[MACE-MPA-0 (machine-learned potential)] ordered Si1.5Sn0.5C [P3m1, trigonal] (remark: without LO-TO splitting): top optical phonon = 712 cm⁻¹
[SevenNet-l3i5 (machine-learned potential)] Al2Ga3InFe6 [Cm, monoclinic] (remark: doubtful: it relaxed to a cell whose proportions differ from the given one's by over 8%; without LO-TO splitting): top optical phonon = 339 cm⁻¹
[r²SCAN] Zn2Cd3MgSe6 [P3m1, trigonal] (remark: without LO-TO splitting): top optical phonon = 314 cm⁻¹
[MACE-MPA-0 (machine-learned potential)] Pt2NiCu2Al5 [Cm] (remark: without LO-TO splitting): top optical phonon = 371 cm⁻¹
[GGA-PBEsol] vacancy-ordered double perovskite cesium hexachloroplatinate, ε_[110] = +1.6%, uniaxial (remark: without LO-TO splitting): top optical phonon = 334 cm⁻¹ [experiment: unstrained Cs2PtCl6 (Fm-3m): highest zone-centre phonon = 338.9 cm⁻¹ (low-temperature Raman)]
[r²SCAN+D3(BJ)-ATM] Cs2PoI6 [Fm-3m, cubic] (remark: without LO-TO splitting): top optical phonon = 140 cm⁻¹
[MACE-MPA-0 (machine-learned potential)] PtRhV2 [Cmmm, orthorhombic] (remark: without LO-TO splitting): top optical phonon = 232 cm⁻¹
[SevenNet-l3i5 (machine-learned potential)] ZrAl4GeO10 [Amm2, orthorhombic] (remark: without LO-TO splitting): top optical phonon = 843 cm⁻¹
[rev-vdW-DF2] In4Nb2Ca [I4/mmm, tetragonal] (remark: without LO-TO splitting): top optical phonon = 206 cm⁻¹
[MACE-MPA-0 (machine-learned potential)] ordered Hf1.5Zr0.5SiTe [P3m1, trigonal] (remark: without LO-TO splitting): top optical phonon = 355 cm⁻¹
[HSE06] YScCSe [P63mc] (remark: without LO-TO splitting): top optical phonon = 577 cm⁻¹
[optB88-vdW] Cs2SeI6 [Fm-3m, cubic] (remark: without LO-TO splitting): top optical phonon = 173 cm⁻¹